compound	symmetry	expt.	functional	remark	result
cubic ScPd7	Fm-3m	-	the RPA on formation and cohesion (on r2SCAN's orbitals)	-	cohesive energy E_coh from ACFDT-RPA 4.12 eV/atom; ΔEf^RPA -0.504 eV/atom
monoclinic Ba2Mg3H10	C2/m	-	HSE06 hybrid DFT	-	calculated min. direct gap 4.48 eV; calculated fundamental gap including spin–orbit effects 4.03 eV
tetragonal Sr2IrN2(211)	I4/mmm	-	r2SCAN meta-GGA	-	surface energy per unit area 0.8 J/m2
GdGaO3	Pnma	-	r2SCAN, at 300 K with vibrations	-	mean atomic volume at room temperature (r²SCAN, lattice vibrations included) 11.35 Å3/atom
orthorhombic LaAsTe(102)	Pnma	-	r2SCAN meta-GGA	may be polar	surface energy per unit area 0.7 J/m2
tetragonal AgAu7Al2(114)	I4/mmm	-	r2SCAN meta-GGA	-	surface energy per unit area 0.9 J/m2
tetragonal Pd5TlAs	P4/mmm	-	r2SCAN meta-GGA	-	calculated density 11.66 g/cm3; energy above the convex hull of competing phases -56 meV per atom; crystal binding energy relative to isolated atoms 4.01 eV/atom; density of states at the Fermi level 0.15 per eV per atom
orthorhombic sodium tetrachloroberyllate	Pnma	-	r2SCAN meta-GGA	-	modulus of rigidity (G) 10 GPa; Young's modulus 26 GPa
tetragonal Cu2ZnGeTe4	I-42m	-	r2SCAN+rVV10	-	K0 57 GPa
tetragonal RbMg4As3	P4/mmm	-	r2SCAN meta-GGA	-	calculated min. direct gap 1.73 eV
hexagonal Nb4AlC2	P63/mmc	-	GGA-PBEsol	-	formation energy -0.6 eV/atom
MnP-type molybdenum monoarsenide	-	-	r2SCAN meta-GGA	-	K0 179 GPa
monoclinic Hf2GaSi(012)	P21/m	-	r2SCAN meta-GGA	-	surface energy per unit area 1.8 J/m2
monoclinic Ti2VO5	C2/c	-	r2SCAN meta-GGA	-	calculated density 4.46 g/cm3; energy above the convex hull of competing phases 5 meV per atom; crystal binding energy relative to isolated atoms 6.63 eV/atom
rhombohedral SrZn(CO3)2	R-3	-	r2SCAN+rVV10	-	K0 100 GPa
triclinic Cs2Bi2O5	P1	-	r2SCAN+rVV10	-	magnetic moment per atom 0.0 μB/atom
monoclinic BaV10O17	C2/c	-	r2SCAN+U	the magnetic order is undecided	site magnetic moment (max.) 1.48 Bohr magnetons; μ0M 0.38 T; magnetic energy difference ΔE = E_other − EFM (lowest-energy other order) -19 meV per magnetic atom
orthorhombic HfTiN	Cmmm	-	r2SCAN meta-GGA	-	cell volume per atom 14 Å3/atom
triclinic TiV5(-111)	P-1	-	GGA-PBEsol	-	surface energy per unit area 2.5 J/m2
orthorhombic ordered Sr0.5Ca0.5H2	Pnma	-	r2SCAN meta-GGA	-	K0 43 GPa
cubic FeCo(100)	Fd-3m	-	r2SCAN meta-GGA	-	work function φ 3.8 eV
orthorhombic BaNi2Ga5	Immm	-	r2SCAN meta-GGA	-	formation energy -0.5 eV/atom
C1b MnPtSb	-	saturation moment per atom = 1.38 μB	r2SCAN meta-GGA	-	magnetic moment per atom 1.4 μB/atom
rutile SnO2	P42/mnm	shear modulus = 98 GPa (polycrystal, 293 K), Young's modulus = 262 GPa (single crystal, Voigt-Reuss-Hill average of ultrasonic elastic constants)	r2SCAN meta-GGA	-	modulus of rigidity (G) 99 GPa; Young's modulus 256 GPa
tetragonal magnesium germanium arsenide	I-42d	-	r2SCAN meta-GGA	-	calculated density 4.16 g/cm3; energy above the convex hull of competing phases 8 meV per atom; crystal binding energy relative to isolated atoms 3.19 eV/atom
B20 CrGe	P213	-	GGA-PBEsol	-	formation energy 0.0 eV/atom
orthorhombic lead palladium oxide	Imma	-	r2SCAN+rVV10	-	magnetic moment per atom 0.0 μB/atom
chalcopyrite AgInS2	I-42d	-	derived from r2SCAN and from the RPA on formation and cohesion (on r2SCAN's orbitals)	-	shift in formation energy E_f on going from DFT to RPA 0.04 eV/atom
monoclinic boron diselenide	P21/c	-	r2SCAN+rVV10	-	calculated bandgap 1.9 eV
rhombohedral La2ZnNiO6	R-3	-	r2SCAN+DMFT at 600 K	-	relative spectral weight of the magnetic ions at the poorer edge of that gap 0.00 %
cubic sodium hexafluorophosphate	Fm-3m	volume = 13.79 Å³/atom (diffraction)	AFQMC on the volume (with the RPA's size correction)	-	V0 (AFQMC) 14.83 Å3/atom; volume correction ΔV/V from AFQMC 1.6 %
monoclinic Rb2PbSe2	P21/c	-	r2SCAN+rVV10	-	calculated density 4.68 g/cm3; energy above the convex hull of competing phases 14 meV per atom; crystal binding energy relative to isolated atoms 3.08 eV/atom